{"compound": "Cd3F2Br4", "space_group": "I4/mmm", "method": "HSE06@PBE", "calculated Eg^dir [eV]": 2.783}
{"compound": "half-Heusler ZrNiSn", "system": "-1% equibiaxial strain in (001)", "method": "AM05", "calculated Eg^dir [eV]": 0.825, "measured": "unstrained ZrNiSn (half-Heusler, F-43m): smallest direct gap = 1.0 eV (single crystal, optical reflectivity with Kramers-Kronig analysis)"}
{"compound": "Ge5SiN8", "space_group": "Pm", "method": "r2SCAN", "calculated Eg^dir [eV]": 2.566}
{"compound": "α-Zn₃V₂O₈", "system": "+2.4% equibiaxial strain in (100)", "method": "LDA", "calculated Eg^dir [eV]": 2.737, "measured": "unstrained Zn3V2O8 (Cmce): band gap = 2.96 eV (powder, UV-vis absorption edge with integrating sphere)"}
{"compound": "hexagonal SnO₂", "space_group": "P6₂22", "method": "r2SCAN", "calculated Eg^dir [eV]": 2.394, "measured": "SnO2 (rutile, P42/mnm): band gap = 3.8 eV (powder, UV-vis-NIR diffuse reflectance)"}
{"compound": "BaSrZr2O6", "space_group": "R3m", "method": "HSE03", "calculated Eg^dir [eV]": 4.696}
{"compound": "hexagonal Ba₃GaPO₇", "space_group": "P6₃mc", "method": "HSE06@PBE", "calculated Eg^dir [eV]": 4.892}
{"compound": "rhombohedral Y₂Se₃", "space_group": "R-3m", "method": "PBE+D3(BJ)", "calculated Eg^dir [eV]": 2.137}